Simulation summary

* CdAg₂GeTe₃S [Cm], Cm order with 50% unlike pairs: DFT-PBEsol total energy with respect to the P1 configuration with 67% unlike-atom pairs 3.973 meV atom⁻¹
* U₂PN₂ [I4/mmm]: DFT-PBEsol lowest Γ-point phonon frequency excluding acoustic modes (imaginary reported as negative) 93.61 cm-1
* Mo3GaC2 [P63/mmc]: DFT-PBEsol formation energy -0.1 eV per atom
* V₂TaHfO₆ [R3], at 10 GPa: DFT-PBEsol density of states N(E) averaged over approximately EF ± 0.2 eV 0.361 states/eV per atom, spin polarization P close to the Fermi level 80.64 %, largest on-site spin moment 1.915 μ_B
* CoPt₃V₄ [P4/mmm], on the lattice of V4Ru3Co: DFT-PBEsol total magnetic moment per atom 0.1 μ_B/atom
* Ga6PAs5 [C2], +2% uniaxial strain along [100]: DFT-PBEsol me* 0.03 mₑ
* AuV₅C₂ [Immm]: BEEF-vdW volume per atom 12 Å³ per atom
* BiTl₂O₅ [C2/c], -0.75% uniaxial strain along [100]: DFT-r2SCAN unit-cell parameter a 11.45 Å, unit-cell parameter b 5.813 Å, lattice parameter c 7.810 Å, mass density 9.497 g/cm^3, average distance from each atom to its closest neighbor 2.191 Å, minimum first-shell distance around O 2.164 Å
* Sn₂CaS₃ [P-3m1]: B3LYP calculated minimum direct band gap 1.581 eV, median photon energy hν for optical transitions 4.682 eV
* PbNiMgLi [F-43m]: DFT-r2SCAN (remark: without LO-TO splitting) maximum zone-center phonon frequency (no LO-TO splitting) 358 cm-1
* YOBr [P4/nmm]: TASK hole effective mass (harmonic mean over directions) 1.089 mₑ
* As₂Se₃ [C2/m], -1% uniaxial strain along [010]: HSE06+D3 unit-cell parameter a 13.80 Å, unit-cell parameter b 3.668 Å, lattice parameter c 9.549 Å, mass density 5.332 g/cm^3, average distance from each atom to its closest neighbor 2.453 Å, minimum first-shell distance around Se 2.403 Å [measured: As2Se3 (C2/m): a = 13.37, b = 3.73, c = 9.31 Å (powder, diffraction, on the paper's own axes); unstrained As2Se3 (amorphous, glass): density = 4.69 g/cm³]